Calculated properties

AuCu I, (001) in-plane biaxial strain of +1%
functional: DFT (PBEsol)
volume: 14 Å^3/atom
experiment: unstrained AuCu (P4/mmm): volume = 14.39 Å³/atom (diffraction)

α-elemental tin (#227), under an applied pressure of 4 GPa
functional: DFT (PBE)
volume: 33 Å^3/atom
experiment: Sn (Fd-3m) at ambient pressure: volume = 34.19 Å³/atom (diffraction)

TaCoNiAl (P4mm)
functional: SevenNet-0 (machine-learned potential)
volume: 13 Å^3/atom

Li3In2 (R-3m)
functional: PET-OMAD-S (machine-learned potential)
volume: 18 Å^3/atom
experiment: volume = 19.18 Å³/atom (diffraction)

L11 silver antimony ditelluride
functional: DFT (PBEsol)
volume: 27 Å^3/atom
experiment: AgSbTe2 (P4/mmm): volume = 27.91 Å³/atom (293 K, diffraction)

cubic Ca₃GeN (#221)
functional: DFT (PBEsol)
volume: 22 Å^3/atom
experiment: volume = 21.53 Å³/atom (diffraction)

AlB2-type vanadium diboride (#191), +1.5% [112̄0] uniaxial strain
functional: DFT (PBEsol)
volume: 8 Å^3/atom
experiment: unstrained VB2 (P6/mmm): volume = 7.82 Å³/atom (diffraction)

cristobalite-type boron arsenate, under an applied pressure of 9 GPa
functional: r2SCAN meta-GGA
volume: 10 Å^3/atom
experiment: BAsO4 (I-4) at ambient pressure: volume = 11.26 Å³/atom (diffraction)

tetragonal cobalt nickel silicide CoNiSi₄ (#123)
functional: DFT (PBE)
volume: 13 Å^3/atom

cubic dimagnesium silicide (Mg₂Si) (#225), -1.2% [111] uniaxial strain
functional: DFT (PBEsol)
volume: 21 Å^3/atom
experiment: unstrained Mg2Si (Fm-3m): volume = 21.22 Å³/atom (diffraction)

tetragonal tin silicide SnSi₅ (#119), (001) in-plane biaxial strain of +3%
functional: r2SCAN meta-GGA
volume: 23 Å^3/atom

rock-salt lead monoselenide (#225), (001) in-plane biaxial strain of -1.6%
functional: PET-MAD-S 1.6 (machine-learned potential)
volume: 29 Å^3/atom
experiment: unstrained PbSe (Fm-3m): volume = 28.71 Å³/atom (diffraction)

hexagonal zirconium hafnium carbide Zr₂HfC (#194)
functional: PET-OMat-S (machine-learned potential)
volume: 18 Å^3/atom

SnSi3 (P3m1), +2% biaxial strain in the (0001) plane
functional: r2SCAN meta-GGA
volume: 24 Å^3/atom

gamma-CuTi-type AgZr, under an applied pressure of 6 GPa
functional: MACE-MPA-0 (machine-learned potential)
volume: 19 Å^3/atom
experiment: AgZr (P4/nmm) at ambient pressure: volume = 19.85 Å³/atom (diffraction)

cubic boron monoarsenide (#216)
functional: DFT (PBE)
volume: 14 Å^3/atom
experiment: volume = 13.63 Å³/atom (diffraction)

cubic dirubidium selenide
functional: DFT (PBEsol)
volume: 42 Å^3/atom
experiment: volume = 42.97 Å³/atom (diffraction)

famatinite (Cu₃S₄Sb), under an applied pressure of 12 GPa
functional: r2SCAN meta-GGA
volume: 17 Å^3/atom
experiment: Cu3S4Sb (I-42m) at ambient pressure: volume = 19.49 Å³/atom (diffraction)

cubic vanadium niobium nitride V₃NbN₄ (#221)
functional: r2SCAN meta-GGA
volume: 9 Å^3/atom

tetragonal hafnium fluoride HfF₂ (#139)
functional: DFT (PBEsol)
volume: 12 Å^3/atom

Zr (Fm-3m)
functional: DFT-LDA
volume: 22 Å^3/atom
experiment: Zr (Im-3m): volume = 23.72 Å³/atom (diffraction)

hexagonal cadmium monosulfide (CdS) (#194)
functional: DFT (PBEsol)
volume: 20 Å^3/atom
experiment: CdS (F-43m): volume = 24.81 Å³/atom (diffraction)

trigonal niobium tungsten aluminum carbide Nb₃WAl₂C₂ (#156)
functional: DFT (PBEsol)
volume: 14 Å^3/atom

α-elemental magnesium, (0001) in-plane biaxial strain of +3%
functional: DFT (PBE)
volume: 24 Å^3/atom
experiment: unstrained Mg (P63/mmc): volume = 23.24 Å³/atom (diffraction)